First-principles data

Within PBE, PdCu3N (space group Pm-3m) is found to have a near-Fermi-level density of states (DOS, window half-width ≈ 0.4 eV) of 0.142 states/eV per atom.

Within PBEsol, ordered Si0.5Sn0.25Ge0.25 (space group Pmm2) (2:2 superlattice) is found to have a near-Fermi-level density of states (DOS, window half-width ≈ 0.4 eV) of 0.093 states/eV per atom.

Within r²SCAN+rVV10, NbWSeSTe2 (space group P3m1) (1 + 1 superlattice) (remark: doubtful) is found to have a near-Fermi-level density of states (DOS, window half-width ≈ 0.4 eV) of 0.435 states/eV per atom.

NbSTe (space group R3m) was studied in PBE+D3(BJ) (remark: doubtful), where its near-Fermi-level density of states (DOS, window half-width ≈ 0.4 eV) equals 0.767 states/eV per atom.

ZrHf3SiCN2 (space group Pm) (1:1 superlattice) was studied in LDA, where its near-Fermi-level density of states (DOS, window half-width ≈ 0.4 eV) equals 0.311 states/eV per atom.

SnVSe4 (space group P2/m) was studied in r²SCAN, where its near-Fermi-level density of states (DOS, window half-width ≈ 0.4 eV) equals 0.518 states/eV per atom, its degree of spin polarisation around EF equals 51.27 % and its maximum local spin moment equals 1.398 μ_B.

face-centered tetragonal indium was studied in r²SCAN, where its near-Fermi-level density of states (DOS, window half-width ≈ 0.4 eV) equals 0.445 states/eV per atom, its direction-averaged Drude plasma frequency equals 10.44 eV, its basal-plane Drude plasma energy ħω_p equals 10.61 eV, its free-carrier plasma energy in the c direction equals 10.07 eV, its directionally averaged resistivity–mean free path product equals 7.377 10⁻¹⁶ Ω m² and its basal-plane resistivity scaling figure of merit (ρ0λ) equals 7.096 10⁻¹⁶ Ω m². Measurements on it find a plasma energy of 10.9 eV (unrestricted Drude plus two-Lorentz fit).

ZrTiSi2 (space group Pmn21) was studied in PBEsol, where its near-Fermi-level density of states (DOS, window half-width ≈ 0.4 eV) equals 0.363 states/eV per atom.

Within PBEsol, WGeSi (space group Cmcm) is found to have a near-Fermi-level density of states (DOS, window half-width ≈ 0.4 eV) of 0.189 states/eV per atom.

CdGeN2 (space group P3m1) was studied in PBE, where its near-Fermi-level density of states (DOS, window half-width ≈ 0.4 eV) equals 0.117 states/eV per atom.

Within PBE+D3(BJ), ordered ReMoSSe2.5Te0.5 (space group P3m1) (2:2 superlattice) is found to have a near-Fermi-level density of states (DOS, window half-width ≈ 0.4 eV) of 0.461 states/eV per atom.

Within PBEsol, TaNbAsP (space group Pmm2) (2 + 2 superlattice) is found to have a near-Fermi-level density of states (DOS, window half-width ≈ 0.4 eV) of 0.229 states/eV per atom.

TaCrP2 (space group Imm2) was studied in PBEsol, where its near-Fermi-level density of states (DOS, window half-width ≈ 0.4 eV) equals 0.591 states/eV per atom.

Within PBEsol, NiPtSi2 (space group Pmc21) is found to have a near-Fermi-level density of states (DOS, window half-width ≈ 0.4 eV) of 0.262 states/eV per atom.

Within PBE+D3(BJ), In2CuNaI8 (space group P3m1) (1:1 superlattice) is found to have a near-Fermi-level density of states (DOS, window half-width ≈ 0.4 eV) of 0.747 states/eV per atom, a degree of spin polarisation around EF of -3.67 % and a maximum local spin moment of 0.098 μ_B.

ordered Mo0.5W0.5N (space group P-3m1) (1:1 superlattice) was studied in PBE, where its near-Fermi-level density of states (DOS, window half-width ≈ 0.4 eV) equals 0.461 states/eV per atom, its Voigt–Reuss–Hill shear modulus equals 232.2 GPa, its Young's modulus (Voigt–Reuss–Hill average) equals 574.5 GPa and its highest zone-center phonon frequency of the computed cell equals 597.8 cm^-1.